r²SCAN+rVV10 gives Na<sub>24</sub>Er<sub>7</sub>SbBr<sub>48</sub> (P-1, #2) a density of 4.16 g/cm³ and an energy above competing phases of 9 meV/atom.

r²SCAN+U gives zinc vanadium oxide (ZnV<sub>3</sub>O<sub>8</sub>) (Iba2, #45) a volume of 12 Å³/atom. In experiments on it, the volume is 12.44 Å³/atom (diffraction).

r²SCAN+rVV10 gives intermetallic Sr<sub>3</sub>Ni<sub>2</sub>Ga<sub>9</sub> (Immm, #71) a volume of 19 Å³/atom.

r2SCAN meta-GGA predicts that lithium actinium nitride (LiAcN) (P4/nmm, #129) has a volume of 24 Å³/atom.

r2SCAN meta-GGA predicts that the (102) surface of BaPtGe3 (I4mm) has a surface energy of 0.9 J/m2.

r2SCAN meta-GGA predicts that intermetallic TaMo<sub>8</sub> (I4/mmm, #139) has an adsorption energy of F by r2SCAN of -1.84 eV.

r2SCAN meta-GGA predicts that terbium palladium germanide (Tb<sub>2</sub>Pd<sub>5</sub>Ge<sub>2</sub>) (P4/mmm, #123) has a volume of 18 Å³/atom.

r2SCAN meta-GGA gives the (101) surface of intermetallic BaPtZn (Pnma, #62) a surface energy of 0.6 J/m2.

HSE06 hybrid DFT predicts that pyrite-type CdS<sub>2</sub> (Pa-3, #205) has a theoretical least direct gap of 2.47 eV and a theoretical band gap with spin-orbit coupling of 2.20 eV.

r2SCAN meta-GGA gives chalcopyrite ZGP (I-42d, #122) a density of 4.17 g/cm³, an energy above competing phases of -40 meV/atom and a cohesive energy of 3.32 eV/atom. In experiments on it, the density is 4.17 g/cm³ (chalcopyrite).

r2SCAN meta-GGA predicts that Th<sub>2</sub>C<sub>2</sub>Se (C2/c, #15) has a net magnetic moment of 0.0 μB/atom.

r2SCAN meta-GGA predicts that intermetallic PrCuSn (P6<sub>3</sub>mc, #186) (remark: 4f moments left out) has a net magnetic moment of 0.0 μB/atom.